barium dihydroxide (Ba(OH)2) (C2), compare: structure by PBEsol → volume in PBEsol 13.00 Å³ per atom, formation energy in PBEsol -1.856 eV per atom [lab value: Ba(OH)2 (phase not stated): formation enthalpy = -944.7 kJ/mol, or -1.958 eV/atom (298 K); Ba(OH)2 (P21/c): volume = 12.37 Å³/atom (100 K, diffraction)]
BaBeSi (P63/mmc), compare: mixture by PBEsol → volume in PBEsol 23.31 Å³ per atom, formation energy in PBEsol -0.190 eV per atom
Na3POS3 (R3m), compare: structure by PBEsol → volume in PBEsol 18.96 Å³ per atom, formation energy in PBEsol -1.230 eV per atom [lab value: Na3POS3 (Cmc21): volume = 20.36 Å³/atom (diffraction)]
LaIrSb (Pnma), compare: mixture by PBEsol → volume in PBEsol 22.63 Å³ per atom, formation energy in PBEsol -0.873 eV per atom
Rh3Ge7 (Im-3m), compare: mixture by PBEsol → volume in PBEsol 16.13 Å³ per atom, formation energy in PBEsol -0.380 eV per atom